compound, space group, functional, volume [Å³ per atom], experimental value
aragonite CaCO3, Pnma, r2SCAN meta-GGA, 11, volume = 11.35 Å³/atom (diffraction)
FeMn₃Sc₂, Cmcm, r2SCAN meta-GGA, 16, -
AlPd₆Se₂, I4̄m2, r2SCAN meta-GGA, 17, -
Bi₄S₇Sr, Cm, r2SCAN+rVV10, 26, -
Ag₂O₇V₂, C2/c, r2SCAN+U, 15, -
FeAl3, P42/mnm, r2SCAN meta-GGA, 15, -
ordered ScSb₀.₅P₀.₅, P6₃/mmc, r2SCAN+rVV10, 22, -
chalcopyrite cadmium germanium phosphide, I4̄2d, r2SCAN+rVV10, 22, volume = 22.15 Å³/atom (diffraction)